Computed values

With r2SCAN+D3(BJ), we obtain for Al substituting for Ti in TiGe3O8 (space group Pmmm) (1 in 4) a calculated widest gap near the Fermi level of 2.259 eV and a calculated gap between filled and empty levels of 0.000 eV.
Calculations on α-gallia with LAK yield a calculated widest gap near the Fermi level of 3.883 eV and a calculated gap between filled and empty levels of 3.883 eV. When Ga2O3 (R-3c) is measured, the band gap is 5.1 eV (α, corundum).
With HISS+SOC, we obtain for a cadmium-for-zinc substitution ($\mathrm{Cd_{Zn}}$) (site 2 of 2) in Zn$_{3}$HgSe$_{4}$ (space group Pmn2$_{1}$) (16.7% Cd) a calculated widest gap near the Fermi level of 1.842 eV and a calculated gap between filled and empty levels of 1.842 eV.
Calculations on a chlorine-for-sulfur substitution ($\mathrm{Cl_{S}}$) (site 1 of 3) in CdPb$_{5}$S$_{3}$Se$_{3}$ (space group Pmm2) (1 in 6) with HSE06 yield a calculated widest gap near the Fermi level of 0.742 eV and a calculated gap between filled and empty levels of 0.000 eV.
Calculations on MgTl2SiTe4 (space group I-42m) with HSE06 yield a calculated widest gap near the Fermi level of 0.907 eV and a calculated gap between filled and empty levels of 0.907 eV.
Calculations on Sb substituting for Te (4-fold site) in K6InTe4Cl (space group P63mc) (1 in 8) with DD-PBE0 yield a calculated widest gap near the Fermi level of 1.986 eV, a calculated gap between filled and empty levels of 0.000 eV, a net spin moment of the cell of 1 μB and a largest spin moment on one atom of 0.475 μB.
With r2SCAN-L, we obtain for neutral interstitial lithium ($\mathrm{Li_{i}}$) in GaTl$_{2}$LiF$_{6}$ (space group P$\bar{3}$m1) (30-atom cell) a calculated widest gap near the Fermi level of 4.786 eV and a calculated gap between filled and empty levels of 0.000 eV.
With HSE06, we obtain for a neutral In vacancy (site 2 of 3) in In3PAs2 (space group P21) (24-atom cell) a calculated widest gap near the Fermi level of 0.649 eV and a calculated gap between filled and empty levels of 0.000 eV. When undoped In3PAs2 (alloy, F-43m) is measured, the band gap is 0.7 eV (0 K, transmission edge and photoluminescence).
With r2SCANh, we obtain for a rhodium-for-iridium substitution ($\mathrm{Rh_{Ir}}$) in IrCa$_{4}$O$_{6}$ (space group R$\bar{3}$c) (1 in 4) (remark: doubtful: the cell isn't fully relaxed) a calculated widest gap near the Fermi level of 2.798 eV, a calculated gap between filled and empty levels of 0.207 eV, a net spin moment of the cell of 4 μB and a largest spin moment on one atom of 0.868 μB.
Calculations on an iron-for-silicon substitution ($\mathrm{Fe_{Si}}$) in hafnium orthosilicate (space group I4$_{1}$/amd) (1 in 8) with DD-RSH-CAM (remark: doubtful: the run may have ended in a false, metastable or unconverged electronic or spin state) yield a calculated widest gap near the Fermi level of 6.269 eV and a calculated gap between filled and empty levels of 0.000 eV. Measurements on undoped HfSiO4 (amorphous) find a band gap of 6.0 eV.
With GW (G0W0 from r2SCAN), we obtain for an iron-for-germanium substitution ($\mathrm{Fe_{Ge}}$) in alpha-germanium monoselenide (space group Pnma) (1 in 16) a calculated widest gap near the Fermi level of 1.323 eV and a calculated gap between filled and empty levels of 1.323 eV. In the lab, undoped GeSe (Pnma) shows a band gap of 1.0 eV (single crystal, optical absorption).
With HSE06, we obtain for a fluorine-for-oxygen substitution ($\mathrm{F_{O}}$) (next to 2 Ca and 3 In) in calcium indium oxide (space group Cmcm) (1 in 16) a calculated widest gap near the Fermi level of 2.652 eV and a calculated gap between filled and empty levels of 0.000 eV. In experiments on undoped CaIn2O4 (orthorhombic, Pnma), the band gap is 3.88 eV (powder, diffuse reflectance).
With DD-RSH-CAM, we obtain for a cadmium-for-calcium substitution ($\mathrm{Cd_{Ca}}$) in CaSrPI (space group R3m) (1 in 7) a calculated widest gap near the Fermi level of 2.707 eV and a calculated gap between filled and empty levels of 2.707 eV.
With HSE06, we obtain for PtSn$_{3}$S$_{7}$Se (space group Cm) a calculated widest gap near the Fermi level of 1.692 eV and a calculated gap between filled and empty levels of 1.692 eV.
With HISS+SOC, we obtain for a neutral oxygen monovacancy ($\mathrm{V_{O}}$) (site 1 of 3) in Mo$_{2}$Ag$_{6}$O$_{7}$F$_{3}$Cl (space group P3m1) (38-atom cell) a calculated widest gap near the Fermi level of 3.251 eV and a calculated gap between filled and empty levels of 3.251 eV.
With HSE06, we obtain for AlLa$_{3}$BeS$_{7}$ (space group P6$_{3}$) a calculated widest gap near the Fermi level of 3.049 eV and a calculated gap between filled and empty levels of 3.049 eV.
With r2SCAN+D3(BJ), we obtain for In substituting for Hg (4-fold site) in Hg2TeBr3 (space group P21/c) (12.5% In) a calculated widest gap near the Fermi level of 1.363 eV and a calculated gap between filled and empty levels of 0.000 eV. As measured, undoped Hg2TeBr3 (P21/c) has a band gap of 2.03 eV (optical absorption edge).
With HSE06, we obtain for a neutral Cl vacancy in Sn2F3Cl (space group P213) (24-atom cell) a calculated widest gap near the Fermi level of 3.243 eV, a calculated gap between filled and empty levels of 0.320 eV, a net spin moment of the cell of 1 μB and a largest spin moment on one atom of 0.027 μB.
With DD-r2SCANH, we obtain for orthorhombic MgSiN2 (space group Pna21) a calculated widest gap near the Fermi level of 6.524 eV and a calculated gap between filled and empty levels of 6.524 eV. When it is measured, the band gap is 5.6 eV (X-ray emission and absorption).
With HSE12s, we obtain for a neutral platinum monovacancy ($\mathrm{V_{Pt}}$) (next to 6 Se) in Pt$_{2}$Sn$_{2}$SSe$_{7}$ (space group P1) (36-atom cell) a calculated widest gap near the Fermi level of 0.885 eV and a calculated gap between filled and empty levels of 0.885 eV.
With LDA, we obtain for S substituting for As (site 4 of 4) in Ga3Al2PAs4 (space group P1) (1 in 12) a calculated widest gap near the Fermi level of 0.912 eV and a calculated gap between filled and empty levels of 0.000 eV.
Calculations on a bromine-for-oxygen substitution ($\mathrm{Br_{O}}$) (site 1 of 2) in nickel(II) metaborate (space group C2/c) (6.25% Br) with HSE06 (remark: not the ground state) yield a calculated widest gap near the Fermi level of 3.077 eV, a calculated gap between filled and empty levels of 3.077 eV, a net spin moment of the cell of 7 μB and a largest spin moment on one atom of 1.738 μB.
With DD-RSH-CAM, we obtain for Sb$_{3}$O$_{4}$Cl (space group P2/c) a calculated widest gap near the Fermi level of 4.662 eV and a calculated gap between filled and empty levels of 4.662 eV.
With HSE06, we obtain for a potassium-for-scandium substitution ($\mathrm{K_{Sc}}$) (site 1 of 2) in ScY$_{3}$O$_{6}$ (space group R$\bar{3}$) (1 in 4) a calculated widest gap near the Fermi level of 5.175 eV, a calculated gap between filled and empty levels of 0.216 eV, a net spin moment of the cell of 2 μB and a largest spin moment on one atom of 0.269 μB.